DFT results

compound & space group & system & observed & theory & remark & result \\
\hline
Cu3LaAl2O6 & C2/m & - & - & DFT (r2SCAN) & - & average distance between Al and its 6 nearest neighbours 1.954 Å; average distance between La and its 6 nearest neighbours 2.391 Å \\
antiperovskite Ti3InC & Pm-3m & - & - & DFT (r2SCAN) & - & average DOS within approximately ±0.2 eV of the Fermi level 0.631 states/eV per atom \\
MoW$_{2}$ intermetallic & I4/mmm, No. 139 & with the lattice vectors of NbW$_{2}$ & - & PET-OMAD-S (machine-learned potential) & - & softest optical mode frequency at q = 0 (negative if unstable) 130.6 cm^-1 \\
rock-salt MgS & Fm$\bar{3}$m, No. 225 & biaxially strained by +2% in the (001) plane & unstrained MgS (Fm-3m): highest zone-centre phonon 240 cm⁻¹ (infrared spectroscopy) & DFT (PBEsol) & without LO-TO splitting & highest Γ-point phonon frequency 274 cm^-1 \\
RhIrAl$_{2}$ intermetallic & P4/mmm, No. 123 & with the lattice vectors of RhNiAl$_{2}$ & - & DFT-LDA & - & calculated band-gap energy 0.00 eV \\
tantalum silicide Ta$_{2}$Si & I4/mcm, No. 140 & - & resistivity 124 μΩ cm (C16), resistivity 124 μΩ cm (293 K) & DFT (r2SCAN) & - & phonon-limited in-plane resistivity ρ$_{ab}$ at room temperature 43.27 micro-ohm cm; 300 K lattice-scattering resistivity along c 26.97 micro-ohm cm; λ$_{e}$-ph 0.401; electron mean free path at room temperature 5.171 nm \\
Al$_{3}$P$_{2}$Sb & Imm2, No. 44 & - & - & TPSS & - & calculated band-gap energy 0.76 eV \\
AlB$_{2}$N$_{2}$P & P3m1, No. 156 & biaxially strained by -3% in the (0001) plane & - & LAK & - & E$_{strain}$ 28.75 meV/atom; average in-plane stress (σ$_{xx}$ + σ$_{yy}$)/2 (tensile > 0) -16.35 GPa \\
tungsten silicide WSi & P$\bar{6}$m2, No. 187 & - & - & DFT (PBEsol) & - & crystallographic density D$_{x}$ 11.99 g/cm^3; mean nearest-neighbor separation 2.510 Å; a-axis length 3.109 Å; c-axis length 3.508 Å; average Si-site bond length (6 nearest neighbors) 2.510 Å \\
B$_{3}$PAsSb & Imm2, No. 44 & - & - & PBEsol+D3 & - & average electron effective mass 0.33 m0 \\
cubic BaF$_{2}$ & Fm$\bar{3}$m, No. 225 & biaxially strained by -2% in the (111) plane & unstrained BaF2 (Fm-3m): volume 19.86 Å³/atom (diffraction) & DFT (PBEsol) & - & atomic volume 19.1 Å3/atom \\
NaInO2 & R-3m & -1.5% uniaxial strain along [0001] & - & DFT (PBEsol) & - & mean transverse normal strain 0.236 % \\